First-principles data

| Crystal | Space group | System | Theory | Calculated lowest direct bandgap [eV] | measured |
|---|---|---|---|---|---|
| low cristobalite (silicon dioxide) | - | - | DFT-PBEsol | 5.551 | SiO2 (P42/mnm): optical gap = 8.75 eV (single crystal, 290 K, optical absorption threshold) |
| zircon-type hafnium orthosilicate | - | - | DFT-PBE | 5.654 | - |
| SnSiO4 | C2 | - | DFT-r2SCAN | 3.610 | - |
| anatase-type stannic oxide | I41/amd | +2.4% biaxial strain parallel to (001) | HSE06@PBE | 3.564 | unstrained SnO2 (rutile, P42/mnm): band gap = 3.62 eV (298 K) |
| zinc dichloride | Pna21 | - | DFT (LDA) | 3.859 | - |
| KLiTa2O6 | R32 | - | HSE06@PBE | 4.394 | - |
| Al2Se2ClBr | Pmm2 | +1.2% biaxial strain in the (001) plane | DFT-r2SCAN | 1.913 | - |
| InAlSb2 | P3m1 | - | AM05 | 0.158 | - |
| Al2PAs | P3m1 | uniaxial strain ε = -2% along [0001] | DFT-PBEsol | 1.730 | - |
| molybdenum(IV) sulfide | - | two-dimensional crystal, same cell size and shape as MoSe2 | DFT-PBE | 1.270 | - |
| La2YAl3O9 | Cmmm | - | r2SCAN+rVV10 | 4.009 | - |
| delta-HAlO2 | Pnnm | - | HSE06@PBE | 7.919 | - |
| actinium nitride | P63mc | - | r2SCAN+SOC | 0.983 | - |
| NaMgHBr2 | Pmmm | under an applied pressure of 1.5 GPa | GW (G0W0@PBE) | 6.132 | - |
| antimony(III) sulfide | - | two-dimensional crystal | DFT-PBEsol | 1.261 | - |
| BaAl2HfO6 | P4/mmm | - | DFT-PBE | 2.565 | - |
| antifluorite Li2Te | Fm-3m | at 2 GPa | GW (G0W0@PBE) | 4.838 | - |
| BiAl3O6 | R3 | - | DFT-PBE | 2.823 | - |
| GeSi5C6 | P31m | -0.5% biaxial strain parallel to (10-10) | GFN1-xTB (tight binding) | 2.834 | - |
| HZO | Pc | (001) biaxial strain, ε∥ = -1.5%, ε⊥ = 0 | DFT-HSE06 | 5.943 | - |
| rhombohedral perovskite potassium niobium oxide | - | -1% biaxial strain parallel to (0001) | SCAN | 3.633 | - |
| PbGe3Se4 | Pm | +3% biaxial strain in the (001) plane, other dimensions held | B3LYP | 2.009 | - |
| LiCuHBr | R3m | - | PBE0 | 4.532 | - |
| KNaSbNbO6 | F-43m | +3% biaxial strain parallel to (110) | GW (G0W0@PBE) | 3.215 | - |
| hafnium germanate | I41/a | - | GW (G0W0@PBE) | 6.335 | - |
| alpha-gallium(III) nitride | - | sheared by +1.8% between the [0001] and [11-20] axes | WC | 1.606 | unstrained GaN (hexagonal, P63mc): band gap = 3.4 eV |
| aluminium niobate | P-4m2 | - | DFT-r2SCAN | 2.674 | - |
| ZrTi3O8 | C2/m | under an applied pressure of 6 GPa | DFT-HSE06 | 3.591 | - |
| MgZn2Te3 | P63mc | same cell size and shape as CdZn2Te3 | HSE06@PBE | 2.216 | - |
| vacancy-ordered double perovskite Cs2SnBr6 | Fm-3m | - | r2SCAN0 | 3.380 | - |
| InGaAl2O6 | Cm | -1.5% biaxial strain parallel to (010) | DFT (LDA) | 2.966 | - |
| CaMgF4 | P4/mmm | - | PBE0@PBE | 9.192 | - |